DFT results

Within PW91+U, a sheet of NiF2 (remark: without LO-TO splitting) is found to have a highest phonon wavenumber at q = 0 (without LO–TO splitting) of 437 cm-1.

In the lab, Mo0.25W0.75S2 (alloy, P63/mmc) shows an optical gap of 1.9 eV (1 layer, reflectance contrast at room temperature). W3MoS8 [Pmm2] (+1.6% biaxial strain in the (010) plane, other dimensions held) was studied in HSE06@PBE, where its computed energy gap equals 1.28 eV.